First-principles data

[PET-OMat-S (machine-learned potential)] BaCu4As2 (R-3m): E_form = -0.3 eV/atom
[r2SCAN] Ga₂Al₂As₃Sb (Cmm2): E_form = -0.4 eV/atom
[r2SCAN] Rh₃Ga (Pm3̄m): E_form = -0.3 eV/atom
[HSE06] RuCuAl₂ (Cmme) (remark: doubtful: it includes the strain energy of another functional's geometry): E_form = -0.6 eV/atom
[r2SCAN] MgTiNi4 (F-43m): E_form = -0.3 eV/atom
[PBEsol] ordered Sr₀.₅Ca₀.₅N₆ (F222): E_form = -0.3 eV/atom
[MACE-MPA-0 (machine-learned potential)] Ti₂Ge (P6̄2m): E_form = -0.6 eV/atom
[HSE06] ZrZn₆ (Fm3̄m) (remark: doubtful: it includes the strain energy of another functional's geometry): E_form = 0.0 eV/atom
[SevenNet-l3i5 (machine-learned potential)] MgSb₂O₆ (C2/m): E_form = -1.6 eV/atom; vs expt.: MgSb2O6 (bystromite (tetragonal), P42/mnm): formation enthalpy = -1743 kJ/mol (powder, 298.15 K, high-temperature oxide melt solution calorimetry)
[OFR2] BaCo₂B₂ (I4/mmm) (remark: doubtful: it includes the strain energy of another functional's geometry): E_form = -0.3 eV/atom
[HSE06] W₃Mn (Fm3̄m): E_form = 0.3 eV/atom
[PBEsol] BeInAlSe4 (I-4): E_form = -0.7 eV/atom